Computed values

HfZrAl in No. 194; hybrid DFT (HSE06); cell volume per atom: 20.2 Å³ per atom
scheelite-type LuVO₄; CHGNet 0.3.0 (machine-learned potential); cell volume per atom: 11.6 Å³ per atom [experiment: LuVO4 (I41/amd): volume 12.80 Å³/atom (298 K, diffraction)]
Sc₄MnAl₃ in No. 123; DFT (r2SCAN); cell volume per atom: 19.3 Å³ per atom
Ca₃Ag₆SnSi₅ in No. 42; DFT (PBEsol); cell volume per atom: 19.4 Å³ per atom
UBi₂O₆ in No. 164; CHGNet 0.3.0 (machine-learned potential); cell volume per atom: 14.2 Å³ per atom
LiAlSi2O6 in C2/c; SevenNet-l3i5 (machine-learned potential); cell volume per atom: 10.1 Å³ per atom [experiment: volume 9.71 Å³/atom (293 K, diffraction)]
Ta₃C₂ in No. 167; DFT (PBEsol); cell volume per atom: 12.6 Å³ per atom
NH₄At in No. 215; r²SCAN+D3(BJ); cell volume per atom: 14.1 Å³ per atom
MnCo2Ni2Pt3 in Cm; DFT (PBEsol); cell volume per atom: 12.6 Å³ per atom
Zn₇S₃TeSe₃ in No. 8; MACE-MPA-0 (machine-learned potential); cell volume per atom: 22.9 Å³ per atom
Pb₂SnSTeSe in No. 63; DFT (PBEsol); cell volume per atom: 28.7 Å³ per atom
YIrO₄ in No. 14; DFT (PBEsol); cell volume per atom: 11.9 Å³ per atom
Nb4Co4SiGe3 in P-43m; OFR2; cell volume per atom: 14.9 Å³ per atom
InAlN2 in Pna21; hybrid DFT (HSE06); cell volume per atom: 12.7 Å³ per atom
SnGeTeS3 in P1; DFT (PBEsol); cell volume per atom: 28.2 Å³ per atom
BaSrZn6In in P3m1; DFT (PBEsol); cell volume per atom: 21.3 Å³ per atom
Sc₂O₃ in No. 167; DFT (PBEsol); cell volume per atom: 11.6 Å³ per atom [experiment: Sc2O3 (Ia-3): volume 11.80 Å³/atom (diffraction)]
SiS in C2/m; rVV10; cell volume per atom: 23.8 Å³ per atom
InGaSbBi in No. 24; DFT (PBEsol); cell volume per atom: 32.9 Å³ per atom
Cr₃GaC in No. 63; DFT (PBEsol); cell volume per atom: 10.9 Å³ per atom
Sn₃GeCSi₇ in No. 8; PET-OMat-S (machine-learned potential); cell volume per atom: 21.5 Å³ per atom
KTlSe₂ in No. 140; hybrid DFT (HSE06); cell volume per atom: 30.1 Å³ per atom
Pd2Au2Zn in Fmmm; DFT (PBEsol); cell volume per atom: 15.2 Å³ per atom
Sr₈SnPbO₁₂ in No. 148; MS2; cell volume per atom: 15.8 Å³ per atom